DFT results

crystal, space group, case, theory, remark, result, observed
BNbC2, P3m1, -, DFT-PBEsol, -, E_f 0.58 eV per atom, -
HfTa3C4, Pm-3m, at 7.5 GPa, DFT-PBE, -, computed bandgap energy 0.00 eV, -
Au2In3Sb, R3m, -, PET-OMat-S (machine-learned potential), -, min. optical phonon freq. at Γ (imag. as negative) 22.10 cm⁻¹, -
CuAlCl4, P2/m, -, optB88-vdW, -, conduction-band effective mass 0.46 m₀, -
Al4P2AsSb, R3m, lattice parameters set to Ga4P2AsSb values, DFT-PBE, -, min. optical phonon freq. at Γ (imag. as negative) 50.85 cm⁻¹, -
RhPt2Ni, P3m1, -, LDA (VWN), -, magnetic moment per atom 0.42 μB/atom, -
ScInN2, R-3m, -, PET-MAD-S 1.6 (machine-learned potential), -, cell volume per atom 11.9 Å3/atom, -
SnCO4, I-4, +1.2% (001) biaxial strain, PET-OMAD-S (machine-learned potential), -, cell volume per atom 12.5 Å3/atom, -
Fe2CoPd5, P4/mmm, -0.75% (100) biaxial strain, WC, -, magnetic moment per atom 1.21 μB/atom, -
α-zinc phosphide, P4_2/nmc, +0.8% (001) biaxial strain, DFT-PBE, -, cell volume per atom 19.0 Å3/atom, unstrained Zn3P2 (P42/nmc): volume 18.59 Å³/atom (diffraction)
wurtzite ZnTe, P63mc, at 4 GPa, GW (G₀W₀@PBE), -, computed bandgap energy 2.51 eV, "ZnTe (P63mc): band gap 2.3 eV (nanostructure, micro-photoluminescence of single nanowires at room temperature)"
GeSc2SeTe3, Imm2, -, PET-OMAD-S (machine-learned potential), without LO-TO splitting, highest-frequency Γ mode without LO–TO splitting 232 cm⁻¹, -
ScYAl2N4, P2/m, -4.5% (010) biaxial strain, SevenNet-0+D3(BJ) (machine-learned potential), -, strain-induced change in total energy 53.76 meV/atom; mean biaxial stress (tension positive) -18.67 GPa, -
CdBe4Se5, I-4m2, -, mBJ, doubtful, reciprocal of the direction-averaged inverse hole effective mass 0.616 m₀, -
AlTaO4, P-4m2, at 4.5 GPa, GW (G₀W₀@LDA), -, computed bandgap energy 4.99 eV, -
WMoN2, Pmm2, +2% (001) biaxial strain, PET-OMAD-S (machine-learned potential), without LO-TO splitting, highest-frequency Γ mode without LO–TO splitting 549 cm⁻¹, -
ZnSnO2, P4mm, -, HSE06@PBE, -, computed Eg (direct) 2.175 eV, -
Na2LiClBr2, P3m1, -, GW (G₀W₀@LDA), -, computed Eg (direct) 6.595 eV, -
SnGeSeTe, -, "sheet, +1.6% uniaxial strain in its plane, at right angles to a shortest lattice vector, other dimensions held", HSE06@PBE, "doubtful: the step to a band edge, which was taken from another method's bands, may not hold here", VBM depth below vacuum 4.02 eV, -
GeTiO3, Amm2, external pressure of 8 GPa, MACE-MPA-0 (machine-learned potential), -, cell volume per atom 11.7 Å3/atom, -
CaMgF4, Cmc2_1, -, PBE+D3, -, relative energy vs. the Pmn21 polymorph -37.27 meV/atom, -
GeSi15, Amm2, -, GFN1-xTB (tight binding), -, computed bandgap energy 0.45 eV, -
TaTiGe2, Pmmn, lattice parameters set to HfTiGe2 values, DFT-PBEsol, -, mean density of states in a window of roughly ±0.4 eV centred on EF 0.525 states/eV per atom, -
HfSnO4, Pnc2, -, SevenNet-0 (machine-learned potential), -, cell volume per atom 12.4 Å3/atom, -